{"formula": "Mg2Zn3S4Se", "sg": "No. 160", "case": "+1.5% uniaxial strain along [11-20]", "xc": "PBEsol", "harmonic mean of the directional hole effective masses [m_0]": 0.613}
{"formula": "Fe", "sg": "Fm-3m", "xc": "RPBE", "remark": "doubtful", "atomic volume [Å³/atom]": 10.4, "measured": "volume 11.58 Å³/atom (diffraction)"}
{"formula": "Hg2ZnTe3", "sg": "No. 5", "case": "+2% biaxial strain in the (001) plane", "xc": "GLLB-SC", "harmonic mean of the directional hole effective masses [m_0]": 0.487}
{"formula": "TaAl", "sg": "No. 187", "xc": "PBEsol", "ΔE_f [eV per atom]": -0.18, "measured": "TaAl (phase not stated): formation enthalpy -19.2 kcal/mol, or -0.416 eV/atom (298 K)"}
{"formula": "TiO2", "sg": "No. 62", "xc": "PBEsol", "a-axis lattice constant [angstrom]": 5.910, "cell parameter along the b axis [angstrom]": 3.718, "cell length c [angstrom]": 9.008, "D_calc [g/cm3]": 2.679, "average nearest-neighbour interatomic distance [angstrom]": 1.822, "measured": "TiO2 (rutile, P42/mnm): density 4.25 g/cm³ (synthetic)"}
{"formula": "Cd6S5Te", "sg": "No. 156", "xc": "PBE", "D_calc [g/cm3]": 4.859, "average nearest-neighbour interatomic distance [angstrom]": 2.584, "a-axis lattice constant [angstrom]": 4.261, "cell length c [angstrom]": 20.92, "mean bond length between the Cd site and its 4 nearest neighbours [angstrom]": 2.615}
{"formula": "Lu2CoC4", "sg": "No. 72", "xc": "PBE", "atomic volume [Å³/atom]": 12.2}
{"formula": "ScBiO3", "sg": "No. 9", "xc": "PBEsol", "atomic volume [Å³/atom]": 13.5, "measured": "ScBiO3 (C2): volume 13.73 Å³/atom (diffraction)"}